Simulation summary

Compound  Symmetry  System  Functional  Result  lab value
Ra2CdO3  Pnma, orthorhombic  -  r2SCAN+rVV10  density 8.54 g/cm³; energy relative to competing phases 23 meV/atom; E_coh per atom 4.36 eV/atom  -
SbP  P2/m, monoclinic  -  r2SCAN+rVV10  shear elastic modulus 22 GPa; Young's modulus of elasticity 54 GPa  -
CaMgSe2  Fd-3m, cubic  -  G₀W₀@r2SCAN (with r2SCAN's spin-orbit coupling added)  smallest direct bandgap in single-shot GW (G₀W₀) with spin–orbit effects 4.16 eV; calculated direct QP gap minus fundamental QP gap (G_0W_0, SOC included) 0.00 eV  -
PbO  R-3, rhombohedral  -  HSE06 hybrid DFT  calculated min. direct gap 3.34 eV; density 7.24 g/cm³; energy relative to competing phases 72 meV/atom  PbO (P4/nmm): smallest direct gap 2.84 eV (300 K, optical absorption); PbO (phase not stated): density 9.5 g/cm³ (given as relative density)
PbTi3O7  P2_1/m, monoclinic  -  r2SCAN meta-GGA  enthalpy of formation -2.98 eV/atom  -
Cu2CdGe3S8  C2, monoclinic  -  r2SCAN meta-GGA  V/N 21.4 A^3/atom  -
LiMg2Cd2AlTe6  C2, monoclinic  -  HSE06+D3  net magnetic moment μ 0.00 μB/atom  -
YInN2  Pna2_1, orthorhombic  -  HSE06 hybrid DFT  enthalpy of formation -0.76 eV/atom  -
RuIrSb2Te2  P2_1, monoclinic  -  r2SCAN meta-GGA  bulk modulus 124 GPa  -
LaBe3N3  Pm-3n  -  r2SCAN meta-GGA  shear elastic modulus 108 GPa; Young's modulus of elasticity 273 GPa  -
La3AlC  Imma, orthorhombic  -  r2SCAN meta-GGA  net magnetic moment μ 0.00 μB/atom  -
Mg18GeSe6S13  R3, rhombohedral  -  r2SCAN+rVV10  net magnetic moment μ 0.00 μB/atom  -
CdIn2GeP4  I-42m, tetragonal  -  r2SCAN+rVV10  V/N 23.8 A^3/atom  -
GaAl2Te3  C2/m, monoclinic  (20-1) facet  r2SCAN+rVV10  VBM depth below vacuum 5.18 eV  -
Ba3Al12S20  Pm, monoclinic  -  r2SCAN meta-GGA  enthalpy of formation -1.49 eV/atom  -
LaInS3  Pnma, orthorhombic  -  r2SCAN meta-GGA  V/N 23.6 A^3/atom  -
BiO(AsO4)  C2/c, monoclinic  -  r2SCAN+rVV10  V/N 14.5 A^3/atom  -
CaMoS4  C2/m  -  G₀W₀@r2SCAN  one-shot GW band gap 2.39 eV  -
Zn2SnGe2O8  C2/c  -  r2SCAN meta-GGA  calculated min. direct gap 2.13 eV  -
LiSrP  P6_3/mmc, hexagonal  -  HSE06 hybrid DFT  net magnetic moment μ 0.00 μB/atom  -
ordered Sn0.5Ge0.5OF2  P-1, triclinic  -  r2SCAN+rVV10  net magnetic moment μ 0.00 μB/atom  -
scheelite-type CaZnF4  -  -  r2SCAN+rVV10  mean surface energy of the equilibrium morphology 0.75 J m-2; Wulff area ratio A_{hkl}/A_total for the dominant form 38 %; flatness of the Wulff polyhedron 1.05; equilibrium crystal shape (ECS) elongation 1; sphericity of the Wulff shape 0.94; ΔEf (5 nm particle) -3.367 eV/atom  -
LiCu3HfTe4  P-43m, cubic  H(i)  the study of a defect (r2SCAN, against HSE06's band edges)  defect formation enthalpy at mid-gap EF under the growth conditions most favourable to the defect 1.38 eV; defect formation energy of interstitial hydrogen in the +1 charge state for EF at the top of the valence band 1.12 eV  -
BaAc4NiS4  Cmcm, orthorhombic  -  DFT (PBEsol)  V/N 27.7 A^3/atom  -